First-principles data

Co2P in Pnma, -1.2% biaxial strain in the (100) plane / GGA-PBEsol / V/N 10.1 A^3/atom [measured: unstrained Co2P (Pnma): volume 10.92 Å³/atom (diffraction)]
Ga₂GeTe₄ in R3m, -0.8% (0001) biaxial strain / rev-vdW-DF2 / V/N 26.9 A^3/atom
Ba₃O₉SnTi₂ in Pmm2, +0.8% [100] uniaxial strain / SevenNet-0 (machine-learned potential) / V/N 13.9 A^3/atom
Au2Pb in Fd-3m / r²SCAN / V/N 21.7 A^3/atom [measured: volume 20.75 Å³/atom (diffraction)]
CGe₂O₂ in I4̄m2 / DFT-LDA / V/N 11.4 A^3/atom
silicon pyrophosphate in P6₃/m, +2% (0001) biaxial strain / PET-OMAD-S (machine-learned potential) / V/N 12.2 A^3/atom [measured: unstrained SiP2O7 (P21/c): volume 11.01 Å³/atom (diffraction)]
HfN₃TiZr in P3m1 / RPBE / V/N 11.4 A^3/atom
KLaO₆Ti₂ in Amm2 / MACE-MPA-0+D3(BJ) (machine-learned potential) (remark: doubtful) / V/N 12.0 A^3/atom